Relaxed structures from a DFT study of Ir on As's site in As2Se3 (P21/c)

They can include metastable forms and reference structures, such as a clean host or a free molecule. Learned potentials proposed many of the starting structures, and made any amorphous part.

A periodic cell (As23IrSe36, charge -3, atomic moments summing to 0.6 μB), relaxed in r2SCAN+rVV10 with forces of up to 0.19 eV/Å left:
60
Lattice="0 9.9959 0 0.1042 0 12.0943 12.9675 0 0.0064" pbc="T T T"
As 12.23 6.731 0.073
As 8.195 6.81 0.133
As 3.721 6.674 0.179
Se 0.015 8.746 1.204
Se 4.364 8.749 1.179
Se 8.594 8.878 1.248
Se 1.996 2.015 1.412
Se 6.31 1.937 1.451
Se 10.746 2.018 1.555
Se 6.578 5.902 1.837
Se 2.2 5.907 1.893
Se 10.739 5.937 1.905
As 5.955 7.989 2.85
As 1.563 8.053 2.924
As 10.228 8.088 2.867
As 0.561 2.895 3.183
As 4.789 2.913 3.162
As 9.268 3.038 3.237
Se 0.092 0.828 4.222
Se 4.232 0.805 4.187
Se 8.615 0.906 4.209
Se 0.173 6.942 4.612
Se 4.548 6.963 4.597
Se 8.812 7.073 4.593
Se 2.232 3.768 4.769
Se 6.335 3.752 4.843
Se 10.739 3.869 4.927
As 2.613 1.696 5.892
As 7.001 1.7 5.858
As 10.244 8.311 6.144
As 5.955 8.167 6.188
As 11.446 1.883 6.258
As 1.382 7.957 6.441
Se 2.575 5.96 7.168
Se 6.664 6.125 7.239
Se 10.998 6.344 7.236
Se 8.449 2.912 7.438
Se 4.165 2.797 7.51
Se 13 3.099 7.558
Se 4.482 9.006 7.937
Se 8.687 9.084 7.871
Se 12.544 9.928 8.032
As 12.745 7.573 8.451
As 3.932 6.855 8.914
As 8.253 6.947 8.902
As 7.31 1.833 9.246
Ir 11.463 1.927 9.164
As 2.712 1.91 9.255
Se 2.265 4.076 10.214
Se 10.906 4.117 10.196
Se 6.71 3.922 10.283
Se 9.473 1.19 10.456
Se 2.43 7.836 10.599
Se 6.821 7.941 10.621
Se 10.914 7.925 10.74
Se 4.35 1.111 10.88
Se 12.948 1.265 11.008
As 5.053 3.137 11.92
As 9.515 3.187 11.914
As 0.706 3.3 11.953

A periodic cell (As23IrSe36, charge -1, atomic moments summing to 0.7 μB), relaxed in r2SCAN+rVV10 with forces of up to 0.15 eV/Å left:
60
Lattice="0 9.9959 0 0.1042 0 12.0943 12.9675 0 0.0064" pbc="T T T"
As 9.222 3.367 0.009
As 3.757 6.745 0.131
As 8.135 6.766 0.144
As 12.405 6.756 0.111
Se 0.082 8.843 1.105
Se 4.429 8.799 1.17
Se 8.782 8.828 1.172
Se 1.783 1.999 1.313
Se 6.271 1.965 1.47
Se 10.637 2.032 1.52
Se 2.212 5.952 1.831
Se 6.61 5.929 1.861
Se 10.909 5.949 1.871
As 1.63 8.091 2.816
As 5.993 8.033 2.852
As 10.354 8.078 2.865
As 0.484 2.945 3.141
As 9.204 2.997 3.25
As 4.933 2.946 3.294
Se 12.973 0.823 4.144
Se 8.598 0.846 4.214
Se 4.323 0.835 4.271
Se 0.263 7.026 4.545
Se 4.623 6.995 4.586
Se 8.955 7.031 4.581
Se 2.141 3.755 4.758
Se 6.497 3.725 4.976
Se 10.73 3.687 4.964
As 2.697 1.735 5.893
As 11.486 1.643 6.025
As 7.269 1.679 6.017
As 1.665 8.225 6.166
As 6.037 8.2 6.195
As 10.37 8.236 6.194
Se 2.323 6.156 7.193
Se 11.014 6.166 7.221
Se 6.722 6.16 7.261
Se 4.082 2.929 7.527
Se 12.708 2.925 7.588
Se 8.8 3.007 7.717
Se 4.517 9.033 7.904
Se 0.18 9.081 7.893
Se 8.87 9.105 7.915
As 3.879 6.915 8.881
As 8.281 6.969 8.922
As 12.546 6.96 8.913
Ir 10.856 2.166 9.088
As 2.634 1.979 9.257
As 7.149 2.039 9.285
Se 2.088 4.099 10.237
Se 6.541 4.094 10.339
Se 10.688 4.314 10.403
Se 2.489 7.967 10.593
Se 6.845 7.98 10.625
Se 11.136 8.012 10.604
Se 12.551 1.317 10.672
Se 9.093 1.368 10.663
Se 4.288 1.182 10.89
As 0.42 3.249 11.841
As 4.936 3.189 11.988

A periodic cell (As23IrSe36, charge +1, atomic moments summing to 0.7 μB), relaxed in r2SCAN+rVV10 with forces of up to 0.22 eV/Å left:
60
Lattice="0 9.9959 0 0.1042 0 12.0943 12.9675 0 0.0064" pbc="T T T"
As 3.768 6.781 0.144
As 8.103 6.762 0.147
As 12.496 6.728 0.173
Se 0.1 8.839 1.126
Se 4.439 8.833 1.176
Se 8.807 8.804 1.164
Se 1.766 2.042 1.354
Se 6.266 1.995 1.448
Se 10.602 2.073 1.509
Se 6.575 5.924 1.854
Se 10.961 5.891 1.89
Se 2.253 5.975 1.877
As 10.369 8.023 2.848
As 1.674 8.113 2.839
As 5.997 8.037 2.852
As 0.481 3.042 3.172
As 9.132 3.035 3.235
As 4.93 3.006 3.257
Se 12.92 0.893 4.139
Se 8.552 0.864 4.153
Se 4.356 0.891 4.276
Se 0.292 7.05 4.558
Se 4.611 7.008 4.581
Se 8.967 7.001 4.578
Se 2.146 3.803 4.78
Se 6.52 3.763 4.936
Se 10.664 3.721 4.958
As 11.366 1.607 5.87
As 7.182 1.67 5.948
As 2.716 1.763 5.882
As 1.693 8.242 6.183
As 6.019 8.22 6.182
As 10.414 8.174 6.174
Se 11.047 6.129 7.242
Se 2.342 6.175 7.209
Se 6.714 6.193 7.254
Se 4.078 2.935 7.549
Se 12.593 2.843 7.552
Se 8.693 2.944 7.654
Se 4.513 9.046 7.909
Se 0.175 9.055 7.922
Se 8.9 9.087 7.882
As 3.888 6.941 8.908
As 12.612 6.916 8.92
As 8.27 6.995 8.922
Ir 10.904 2.086 9.164
As 2.631 1.996 9.271
As 7.118 1.98 9.275
Se 2.007 4.114 10.227
Se 6.534 4.069 10.28
Se 10.732 4.2 10.293
Se 11.16 7.868 10.637
Se 2.481 7.986 10.611
Se 6.85 8.016 10.629
Se 9.053 1.35 10.703
Se 12.519 1.295 10.733
Se 4.231 1.203 10.916
As 0.438 3.288 11.89
As 4.946 3.235 11.966
As 9.314 3.385 12.084

A periodic cell (As23IrSe36, charge +3, atomic moments summing to 0.7 μB), relaxed in r2SCAN+rVV10 with forces of up to 0.12 eV/Å left:
60
Lattice="0 9.9959 0 0.1042 0 12.0943 12.9675 0 0.0064" pbc="T T T"
As 12.522 6.876 0.131
As 3.735 6.802 0.154
As 8.14 6.791 0.171
Se 4.424 8.81 1.245
Se 8.804 8.791 1.315
Se 12.909 8.904 1.324
Se 10.528 2.148 1.359
Se 1.918 2.029 1.513
Se 6.346 1.958 1.567
Se 10.94 5.84 1.745
Se 6.556 5.889 1.811
Se 2.174 5.982 1.848
As 8.985 3.208 2.858
As 10.426 7.9 2.855
As 5.961 7.955 2.907
As 1.626 8.081 2.898
As 0.544 3.019 3.276
As 4.86 2.991 3.258
Se 4.265 0.861 4.227
Se 12.47 1.132 4.342
Se 9.071 1.209 4.329
Se 10.705 4.268 4.465
Se 9.103 6.663 4.639
Se 4.566 6.921 4.612
Se 0.293 6.98 4.611
Se 2.145 3.798 4.893
Se 6.47 3.765 4.898
Ir 10.796 2.345 5.755
As 2.743 1.716 5.921
As 7.189 1.722 5.899
As 6.033 8.087 6.189
As 10.498 8.057 6.232
As 1.667 8.22 6.213
Se 8.863 2.811 7.279
Se 11.086 6.011 7.336
Se 6.649 6.084 7.333
Se 2.327 6.192 7.303
Se 12.539 2.887 7.357
Se 4.176 2.956 7.496
Se 8.917 8.96 7.84
Se 0.069 9.051 7.866
Se 4.54 9.078 7.867
As 8.26 6.91 8.938
As 12.644 6.948 8.973
As 3.894 7.016 8.955
As 2.897 1.934 9.262
As 11.34 1.964 9.271
As 6.872 1.864 9.381
Se 10.768 4.12 10.165
Se 2.357 4.016 10.322
Se 6.52 4.097 10.259
Se 6.866 7.986 10.636
Se 11.158 7.978 10.621
Se 2.498 8.095 10.648
Se 4.751 1.143 10.776
Se 8.575 1.146 10.918
Se 12.984 1.225 10.885
As 9.19 3.303 11.808
As 0.684 3.259 11.944
As 5.093 3.228 12.046

A periodic cell (As23IrSe36, charge -1, atomic moments summing to 0.7 μB), relaxed in r2SCAN+rVV10 with forces of up to 0.12 eV/Å left:
60
Lattice="0 9.9959 0 0.1042 0 12.0943 12.9675 0 0.0064" pbc="T T T"
As 3.885 6.706 0.068
As 8.182 6.749 0.061
Se 0.251 8.754 1.048
Se 4.539 8.767 1.105
Se 8.821 8.83 1.056
Se 1.881 1.963 1.503
Se 6.196 2.084 1.511
Se 10.511 1.92 1.554
Se 2.351 5.843 1.749
Se 6.702 5.888 1.795
Se 10.973 5.948 1.762
As 1.79 7.98 2.734
As 10.444 8.112 2.713
As 6.127 8.015 2.776
As 4.748 3.036 3.231
As 0.355 2.756 3.291
As 9.359 2.81 3.525
Se 0.09 0.506 4.137
Se 8.239 0.795 4.176
Se 4.233 0.891 4.198
Se 0.355 6.996 4.452
Se 4.723 6.991 4.494
Se 9.083 7.236 4.482
Se 1.919 3.686 4.903
Se 6.296 3.832 4.913
Se 10.947 2.846 5.33
As 2.67 1.668 5.91
As 6.905 1.77 5.964
As 1.861 8.163 5.967
As 6.087 8.238 6.105
As 10.301 8.897 6.12
Ir 11.867 0.748 6.319
Se 11.058 6.694 6.972
Se 2.37 6.148 7.145
Se 6.834 6.215 7.14
Se 4.023 2.932 7.544
Se 8.396 2.939 7.545
Se 12.811 2.696 7.659
Se 0.401 9.327 7.66
Se 4.54 9.04 7.819
Se 8.723 9.286 7.936
As 12.569 7.183 8.714
As 3.977 6.908 8.796
As 8.355 7.061 8.818
As 2.626 1.92 9.278
As 11.275 1.942 9.297
As 6.96 2.03 9.29
Se 2.044 4.037 10.274
Se 6.385 4.144 10.28
Se 10.739 4.1 10.357
Se 2.593 7.911 10.535
Se 6.865 7.957 10.545
Se 11.197 8.046 10.531
Se 4.255 1.191 10.942
Se 12.819 1.125 11.006
Se 8.502 1.25 10.986
As 0.563 3.172 12.018
As 4.872 3.246 11.985
As 9.238 3.259 12.081
As 12.593 6.721 12.099

A periodic cell (As23IrSe36, charge -2), relaxed in r2SCAN+rVV10 with forces of up to 0.18 eV/Å left:
60
Lattice="0 9.9959 0 0.1042 0 12.0943 12.9675 0 0.0064" pbc="T T T"
As 9.294 3.423 0.025
As 12.326 6.682 0.037
As 3.801 6.671 0.106
As 8.182 6.803 0.127
Se 0.15 8.783 1.036
Se 4.459 8.751 1.117
Se 8.755 8.932 1.083
Se 1.823 1.893 1.379
Se 6.28 2.075 1.476
Se 10.574 1.949 1.62
Se 2.233 5.86 1.764
Se 6.707 5.928 1.86
Se 10.841 6.076 1.87
As 1.665 8.037 2.729
As 10.444 8.315 2.728
As 6.054 8.047 2.794
As 0.42 2.687 3.225
As 4.778 2.975 3.17
As 9.45 2.874 3.606
Se 0.106 0.491 4.189
Se 4.325 0.837 4.176
Se 8.338 0.859 4.252
Se 0.271 7.009 4.466
Se 4.676 7.002 4.512
Se 9.14 7.456 4.585
Se 2.055 3.654 4.779
Se 6.284 3.847 4.866
Se 11.015 2.906 5.412
As 2.734 1.653 5.864
As 6.911 1.826 5.974
As 1.817 8.144 5.964
As 6.048 8.231 6.133
As 10.321 8.994 6.278
Ir 11.944 0.774 6.495
Se 11.02 6.74 7.034
Se 2.321 6.12 7.149
Se 6.779 6.202 7.165
Se 0.141 2.784 7.535
Se 4.073 2.912 7.521
Se 8.394 3.017 7.532
Se 0.482 9.29 7.74
Se 4.492 9.002 7.851
Se 8.619 9.297 7.995
As 11.353 1.9 8.813
As 3.915 6.866 8.817
As 12.519 7.177 8.796
As 8.293 7.056 8.86
As 2.64 1.912 9.246
As 7.067 2.064 9.339
Se 2.044 4.022 10.248
Se 6.396 4.166 10.302
Se 11.117 8.08 10.55
Se 10.938 4.388 10.635
Se 2.535 7.883 10.556
Se 6.817 7.957 10.595
Se 12.728 1.051 10.742
Se 4.3 1.185 10.911
Se 8.718 1.393 10.944
As 0.401 3.1 11.845
As 4.897 3.221 11.985

A periodic cell (As23IrSe36, charge -2), relaxed in r2SCAN+rVV10 with forces of up to 0.15 eV/Å left:
60
Lattice="0 9.9959 0 0.1042 0 12.0943 12.9675 0 0.0064" pbc="T T T"
As 8.263 6.768 0.183
As 3.922 6.734 0.251
As 12.529 6.767 0.266
Se 8.813 8.899 1.136
Se 4.534 8.832 1.207
Se 0.343 8.864 1.161
Se 6.098 2.112 1.392
Se 10.489 2.224 1.365
Se 1.693 2.167 1.505
Se 2.37 5.953 1.984
Se 6.744 5.978 1.962
Se 11.026 6.105 2.057
As 10.495 8.357 2.815
As 1.789 8.1 2.944
As 6.148 8.109 2.885
As 9.1 3.418 3.016
As 4.635 3.102 3.102
As 0.134 3.19 3.202
Se 4.021 0.962 4.031
Se 8.755 1.174 4.048
Se 12.392 1.044 4.076
Se 4.765 7.076 4.634
Se 0.283 7.19 4.647
Se 9.184 7.78 4.707
Se 6.235 3.799 4.811
Se 10.533 4.019 4.793
Se 1.816 3.835 4.851
Ir 10.581 1.559 5.724
As 6.951 1.682 5.654
As 2.45 1.726 5.772
As 6.222 8.186 6.262
As 1.758 8.251 6.317
As 10.641 9.178 6.307
Se 8.618 2.646 7.185
Se 2.474 6.124 7.205
Se 7.028 6.123 7.166
Se 12.372 2.408 7.28
Se 3.95 2.795 7.404
Se 11.035 6.059 7.351
Se 4.69 8.937 8.001
Se 0.343 8.937 8.127
Se 8.958 9.153 8.068
As 8.727 6.851 8.779
As 12.573 6.71 8.949
As 4.031 6.81 8.923
As 7.05 1.752 9.096
As 2.576 1.843 9.187
As 11.201 1.76 9.216
Se 6.411 3.942 9.957
Se 10.609 3.995 10.025
Se 2.02 4.002 10.109
Se 2.631 7.837 10.641
Se 6.982 7.762 10.595
Se 11.239 7.875 10.697
Se 4.214 1.109 10.832
Se 8.436 1.137 10.921
Se 12.846 1.147 10.927
As 4.884 3.225 11.739
As 9.144 3.292 11.802
As 0.468 3.262 11.854

A periodic cell (As47IrSe72, charge -1, atomic moments summing to 0.7 μB), relaxed in r2SCAN+rVV10:
120
Lattice="0.1042 9.9959 12.0943 -0.1042 9.9959 -12.0943 -12.9675 9.9959 -0.0064" pbc="T T T"
Se -2.533 12.127 -10.721
Se -6.465 15.923 -10.246
As -11.38 18.056 -9.218
As -3.893 13.293 -9.036
Se -4.247 11.092 -7.958
Se -0.616 10.884 -7.935
Se -8.435 17.011 -7.525
Se -12.85 17.109 -7.478
Se -6.638 13.83 -7.284
Se -2.376 13.827 -7.278
Ir -2.376 11.487 -6.309
As -6.006 11.746 -6.319
As -10.43 21.703 -6.251
As -7.019 18.221 -5.929
As -11.39 18.29 -5.886
As -2.552 9.051 -5.696
Se -2.078 6.392 -4.856
Se -2.034 16.113 -4.879
Se -10.72 16.199 -4.895
Se -6.356 16.17 -4.872
Se -0.613 12.362 -4.769
Se -4.322 12.752 -4.847
Se -8.918 12.95 -4.588
Se -9.036 22.936 -4.644
Se -8.5 19.041 -4.179
Se -4.161 19.047 -4.202
Se -12.773 19.062 -4.055
Se -4.283 9.267 -4.019
As -0.509 6.875 -3.194
As -4.667 7.016 -3.236
As -9.129 16.915 -3.223
As -4.777 16.94 -3.199
As -0.478 16.922 -3.199
As -5.888 11.901 -2.9
As -10.448 21.979 -2.888
As -6.1 21.981 -2.9
As -1.77 11.75 -2.78
As -10.287 11.931 -2.833
Se -2.325 4.129 -1.959
Se -6.478 14.074 -1.975
Se -2.266 13.986 -1.935
Se -10.98 24.113 -1.9
Se -10.897 14.033 -1.822
Se -6.22 7.936 -1.478
Se -10.497 17.914 -1.465
Se -6.185 17.947 -1.478
Se -1.892 17.938 -1.476
Se -1.86 7.961 -1.429
Se -0.172 1.195 -1.23
Se -8.624 11.193 -1.234
Se -8.862 21.198 -1.21
Se -4.5 21.232 -1.247
Se -4.488 11.222 -1.089
Se -0.073 11.159 -1.131
As -3.836 3.311 -0.236
As -8.003 13.266 -0.224
As -12.482 23.263 -0.162
As -8.198 23.259 -0.182
As -12.478 13.207 -0.127
As -3.773 13.326 -0.147
As -0.461 6.744 0.139
As -4.835 6.753 0.118
As -9.076 16.719 0.136
As -9.168 26.742 0.147
As -0.526 16.727 0.176
As -4.732 16.808 0.158
Se -4.16 18.915 1.13
Se -12.759 28.807 1.114
Se -8.545 8.809 1.185
Se -4.189 8.793 1.191
Se -12.76 18.78 1.194
Se -8.461 18.796 1.163
Se -6.762 22.052 1.426
Se -11.197 11.972 1.526
Se -6.693 12.056 1.454
Se -2.392 12.097 1.474
Se -11.057 22.08 1.459
Se -1.981 5.927 1.874
Se -10.587 15.875 1.858
Se -6.221 15.962 1.902
Se -10.676 25.921 1.899
Se -2.041 16.038 1.956
As -6.945 8.046 2.836
As -2.598 8.043 2.846
As -6.861 18.082 2.846
As -2.49 18.276 2.808
As -11.193 17.987 2.852
As -8.187 13.054 3.138
As -12.714 13.005 3.233
As -3.816 13.095 3.197
As -12.442 23.1 3.188
As -8.16 23.062 3.163
Se -8.774 10.925 4.109
Se -0.104 10.98 4.149
Se -4.413 10.962 4.156
Se -8.722 20.935 4.155
Se -4.026 7.052 4.557
Se -12.632 16.992 4.555
Se -8.252 17.063 4.582
Se -3.832 17.682 4.704
Se -11.048 13.747 4.847
Se -6.635 13.821 4.837
Se -2.253 13.879 4.882
Se -10.838 23.823 4.856
As -5.964 11.763 5.861
As -1.587 11.81 5.898
As -10.234 21.754 5.902
As -2.572 8.184 6.161
As -11.253 18.224 6.164
As -6.882 18.299 6.199
Se -10.592 16.172 7.201
Se -6.163 16.248 7.196
Se -4.585 12.989 7.474
Se -0.145 12.974 7.488
Se -12.766 19.048 7.893
Se -8.447 19.075 7.914
As -9.028 16.948 8.884
As -1.607 11.998 9.183
Se -6.61 14.104 10.177
Se -10.446 17.954 10.613

A periodic cell (As47IrSe72), relaxed in r2SCAN+rVV10:
120
Lattice="0.1042 9.9959 12.0943 -0.1042 9.9959 -12.0943 -12.9675 9.9959 -0.0064" pbc="T T T"
Se -2.499 12.142 -10.721
Se -6.457 15.911 -10.226
As -11.363 18.109 -9.23
As -3.862 13.254 -9.014
Se -0.559 10.876 -7.97
Se -4.22 11.037 -7.962
Se -8.436 17.021 -7.509
Se -12.819 17.169 -7.499
Se -6.607 13.783 -7.251
Se -2.381 13.709 -7.187
Ir -2.322 11.411 -6.33
As -5.994 11.678 -6.325
As -10.376 21.707 -6.245
As -7.017 18.223 -5.909
As -11.355 18.313 -5.88
As -2.711 8.903 -5.706
Se -2.036 6.619 -4.969
Se -2.05 16.131 -4.854
Se -10.709 16.212 -4.901
Se -0.583 12.286 -4.798
Se -4.337 12.64 -4.79
Se -6.361 16.174 -4.85
Se -8.915 12.967 -4.607
Se -8.975 22.949 -4.647
Se -8.515 19.057 -4.173
Se -4.189 19.055 -4.185
Se -4.401 9.187 -4.011
Se -12.734 19.1 -4.038
As -4.82 6.95 -3.205
As -0.483 6.94 -3.189
As -9.142 16.934 -3.203
As -0.493 16.932 -3.171
As -4.795 16.954 -3.17
As -5.943 11.866 -2.887
As -10.311 11.963 -2.863
As -10.359 21.959 -2.895
As -6.043 21.978 -2.905
As -1.754 11.701 -2.794
Se -2.261 13.939 -1.981
Se -6.498 14.054 -1.989
Se -2.285 4.16 -1.949
Se -10.931 24.084 -1.911
Se -10.898 14.065 -1.838
Se -6.247 7.919 -1.454
Se -10.535 17.943 -1.465
Se -6.206 17.967 -1.454
Se -1.906 17.953 -1.455
Se -1.876 7.952 -1.441
Se -0.158 1.221 -1.229
Se -0.047 11.14 -1.156
Se -8.684 11.197 -1.234
Se -8.789 21.187 -1.21
Se -4.453 21.242 -1.234
Se -4.512 11.182 -1.103
As -3.816 3.332 -0.238
As -8.031 13.267 -0.231
As -3.772 13.29 -0.19
As -12.452 23.246 -0.194
As -8.144 23.25 -0.177
As -12.468 13.24 -0.137
As -9.132 16.736 0.149
As -4.824 6.741 0.154
As -0.48 6.739 0.158
As -4.77 16.812 0.177
As -0.525 16.755 0.188
As -9.176 26.741 0.161
Se -12.786 28.844 1.129
Se -8.494 8.813 1.166
Se -4.182 8.801 1.191
Se -12.796 18.788 1.191
Se -8.506 18.81 1.169
Se -4.171 18.915 1.153
Se -6.697 12.068 1.437
Se -2.386 12.084 1.445
Se -6.726 22.045 1.437
Se -11.037 22.065 1.44
Se -11.17 12.004 1.526
Se -2.015 5.919 1.882
Se -10.644 15.888 1.867
Se -6.265 15.969 1.913
Se -10.691 25.957 1.908
Se -2.05 16.043 1.959
As -2.494 18.273 2.797
As -6.935 8.04 2.851
As -2.606 8.04 2.863
As -11.239 18.004 2.866
As -6.94 18.079 2.86
As -8.161 13.057 3.142
As -12.663 13.02 3.236
As -3.804 13.086 3.169
As -8.128 23.048 3.171
As -12.438 23.083 3.159
Se -8.728 10.927 4.12
Se -8.73 20.924 4.15
Se -4.376 10.959 4.154
Se -0.084 10.976 4.157
Se -4.001 7.007 4.583
Se -12.66 16.994 4.579
Se -8.337 17.036 4.576
Se -3.866 17.595 4.698
Se -6.595 13.827 4.826
Se -10.858 23.836 4.838
Se -11.016 13.75 4.867
Se -2.244 13.883 4.854
As -5.924 11.775 5.858
As -1.581 11.826 5.888
As -10.238 21.776 5.886
As -2.582 8.197 6.187
As -11.274 18.222 6.188
As -6.973 18.266 6.197
Se -10.619 16.164 7.219
Se -6.279 16.206 7.198
Se -4.545 13.011 7.467
Se -0.175 13.054 7.474
Se -12.786 19.054 7.915
Se -8.494 19.072 7.923
As -9.061 16.941 8.904
As -1.593 12.028 9.183
Se -6.554 14.097 10.181
Se -10.464 17.954 10.634

A periodic cell (As47IrSe72, charge +2), relaxed in r2SCAN+rVV10:
120
Lattice="0.1042 9.9959 12.0943 -0.1042 9.9959 -12.0943 -12.9675 9.9959 -0.0064" pbc="T T T"
Se -2.449 12.176 -10.73
Se -6.491 15.922 -10.221
As -11.337 18.154 -9.368
As -3.716 13.3 -8.962
Se -0.542 10.735 -8.061
Se -4.233 11.057 -8.029
Se -12.683 17.122 -7.582
Se -8.473 17.032 -7.509
Se -6.546 13.803 -7.25
Se -2.214 13.527 -7.087
Ir -2.35 11.142 -6.384
As -5.989 11.68 -6.352
As -10.258 21.696 -6.236
As -11.1 18.201 -6.132
As -7.02 18.241 -5.922
As -2.963 8.792 -5.812
Se -1.968 6.743 -5.018
Se -6.401 16.194 -4.852
Se -2.079 16.16 -4.855
Se -0.566 11.422 -4.777
Se -4.285 12.526 -4.787
Se -10.798 16.25 -4.828
Se -8.875 13.006 -4.624
Se -8.531 19.086 -4.194
Se -4.225 19.09 -4.216
Se -12.387 19.332 -4.08
Se -4.485 9.149 -4.003
As -4.9 6.912 -3.192
As -0.552 7.259 -3.164
As -9.13 16.977 -3.185
As -4.827 16.997 -3.184
As -0.512 16.969 -3.187
As -5.971 11.874 -2.898
As -10.28 12.012 -2.879
As -10.251 22.014 -2.905
As -5.96 22.008 -2.916
As -1.858 11.483 -2.529
Se -2.187 13.837 -2.102
Se -2.222 4.251 -1.954
Se -6.459 14.079 -2.018
Se -10.92 24.115 -1.935
Se -10.847 14.108 -1.828
Se -10.513 17.988 -1.452
Se -6.239 18.016 -1.467
Se -1.944 17.962 -1.476
Se -6.275 7.938 -1.446
Se -1.952 8.117 -1.404
Se -0.125 1.272 -1.265
Se -8.652 11.235 -1.247
Se -8.724 21.229 -1.211
Se -4.354 21.307 -1.245
Se -4.528 11.189 -1.092
Se -12.975 21.114 -1.069
As -8.004 13.311 -0.251
As -3.757 3.401 -0.242
As -3.73 13.314 -0.246
As -12.411 23.289 -0.2
As -8.072 23.295 -0.18
As -12.43 13.263 -0.136
As -4.818 16.827 0.146
As -0.554 16.757 0.14
As -9.154 26.778 0.092
As -4.855 6.755 0.165
As -0.485 6.824 0.153
As -9.145 16.756 0.177
Se -8.48 8.846 1.137
Se -4.177 18.919 1.122
Se -12.854 28.854 1.083
Se -4.22 8.811 1.216
Se -12.807 18.834 1.246
Se -8.556 18.839 1.186
Se -6.651 12.13 1.419
Se -2.361 12.134 1.418
Se -10.98 22.135 1.43
Se -6.667 22.087 1.429
Se -11.124 12.007 1.511
Se -2.019 5.948 1.843
Se -10.697 15.89 1.849
Se -10.666 25.988 1.83
Se -6.305 16.007 1.898
Se -2.058 16.015 1.92
As -6.953 8.063 2.838
As -2.548 18.223 2.77
As -2.623 8.045 2.875
As -11.252 17.993 2.896
As -6.976 18.116 2.863
As -8.109 13.108 3.13
As -12.662 12.936 3.249
As -3.773 13.149 3.157
As -12.387 23.149 3.156
As -8.072 23.085 3.168
Se -8.661 10.96 4.094
Se -4.308 11.01 4.134
Se -0.034 11.041 4.147
Se -8.691 20.962 4.134
Se -4.008 6.994 4.582
Se -12.693 16.992 4.588
Se -8.363 17.045 4.565
Se -3.996 17.443 4.609
Se -6.541 13.86 4.813
Se -2.202 13.934 4.838
Se -10.788 23.887 4.824
Se -11.066 13.688 4.928
As -5.862 11.804 5.84
As -1.533 11.883 5.877
As -10.202 21.816 5.869
As -2.597 8.215 6.175
As -11.308 18.252 6.177
As -7.009 18.279 6.184
Se -10.637 16.196 7.2
Se -6.343 16.207 7.194
Se -8.772 12.991 7.433
Se -4.492 13.052 7.445
Se -0.122 13.132 7.449
Se -12.821 19.089 7.896
Se -8.527 19.108 7.894
As -9.083 16.98 8.88
As -1.551 12.122 9.158
Se -6.495 14.124 10.162
Se -10.473 18.001 10.61

A periodic cell (As47IrSe72, charge -2), relaxed in r2SCAN+rVV10:
120
Lattice="0.1042 9.9959 12.0943 -0.1042 9.9959 -12.0943 -12.9675 9.9959 -0.0064" pbc="T T T"
Se -2.62 12.118 -10.7
Se -6.475 15.939 -10.204
As -11.366 18.017 -9.188
As -3.97 13.337 -9.035
Se -4.314 11.133 -7.956
Se -0.701 10.944 -7.93
Se -8.438 17.026 -7.482
Se -12.857 17.08 -7.474
Se -6.762 13.813 -7.252
Se -2.459 13.93 -7.312
Ir -2.477 11.549 -6.297
As -6.081 11.723 -6.325
As -10.592 21.704 -6.259
As -7.028 18.223 -5.884
As -11.412 18.234 -5.842
As -2.457 9.168 -5.725
Se -10.707 16.139 -4.879
Se -2.002 16.119 -4.892
Se -6.323 16.16 -4.879
Se -0.72 12.493 -4.755
Se -4.395 12.73 -4.844
Se -2.215 6.125 -4.717
Se -9.005 12.888 -4.59
Se -9.154 22.88 -4.639
Se -4.162 19.039 -4.154
Se -8.53 19.007 -4.139
Se -4.167 9.217 -4.016
Se -12.819 18.972 -4.029
As -4.423 6.913 -3.32
As -0.591 6.763 -3.18
As -9.135 16.867 -3.198
As -4.764 16.912 -3.186
As -0.449 16.885 -3.192
As -5.941 11.825 -2.918
As -10.544 21.909 -2.88
As -6.204 21.934 -2.897
As -1.845 11.773 -2.802
As -10.378 11.868 -2.838
Se -2.454 4.054 -1.959
Se -6.573 13.998 -2
Se -10.993 13.983 -1.857
Se -2.348 13.987 -1.902
Se -11.071 24.051 -1.907
Se -6.2 7.896 -1.479
Se -6.192 17.896 -1.478
Se -1.851 17.91 -1.473
Se -1.881 7.909 -1.406
Se -10.505 17.869 -1.448
Se -8.735 11.128 -1.222
Se -8.952 21.153 -1.195
Se -4.64 21.168 -1.224
Se -0.183 11.129 -1.121
Se -4.561 11.163 -1.094
As -3.938 3.253 -0.229
As -8.111 13.215 -0.245
As -3.873 13.284 -0.152
As -12.563 23.223 -0.159
As -8.279 23.233 -0.197
As -12.569 13.196 -0.147
As -4.858 6.751 0.115
As -0.468 6.73 0.184
As -9.068 16.702 0.171
As -0.498 16.706 0.199
As -4.714 16.777 0.157
As -9.101 26.739 0.179
Se -4.12 18.894 1.086
Se -12.71 28.786 1.125
Se -8.562 8.824 1.223
Se -4.192 8.797 1.195
Se -12.705 18.786 1.179
Se -8.41 18.777 1.165
Se -6.862 22.048 1.429
Se -11.273 12.009 1.531
Se -6.799 12.052 1.47
Se -2.491 12.077 1.489
Se -11.13 22.051 1.475
Se -1.955 5.958 1.944
Se -10.573 15.875 1.903
Se -6.192 15.947 1.912
Se -2.047 16.015 1.945
Se -10.651 25.897 1.903
As -2.495 18.258 2.818
As -6.953 8.061 2.865
As -2.6 8.099 2.86
As -11.161 18.005 2.865
As -6.785 18.079 2.852
As -8.3 13.042 3.152
As -12.825 13.055 3.228
As -3.895 13.089 3.211
As -8.258 23.046 3.167
As -12.531 23.071 3.191
Se -8.905 10.917 4.127
Se -8.789 20.904 4.143
Se -4.507 10.957 4.165
Se -0.191 10.951 4.153
Se -4.025 7.139 4.586
Se -12.603 17.036 4.581
Se -8.174 17.084 4.602
Se -3.838 17.693 4.679
Se -11.161 13.778 4.862
Se -6.757 13.81 4.859
Se -2.348 13.864 4.908
Se -10.95 23.782 4.885
As -6.069 11.743 5.86
As -1.68 11.776 5.9
As -10.31 21.702 5.888
As -2.557 8.218 6.206
As -11.188 18.214 6.201
As -6.754 18.257 6.232
Se -10.507 16.146 7.193
Se -6.013 16.182 7.161
Se -4.671 12.928 7.482
Se -0.219 12.87 7.511
Se -12.711 19.014 7.929
Se -8.347 19.024 7.93
As -8.932 16.897 8.891
As -1.702 11.921 9.203
Se -6.691 14.07 10.162
Se -10.381 17.891 10.601
Se -0.171 11.148 10.905
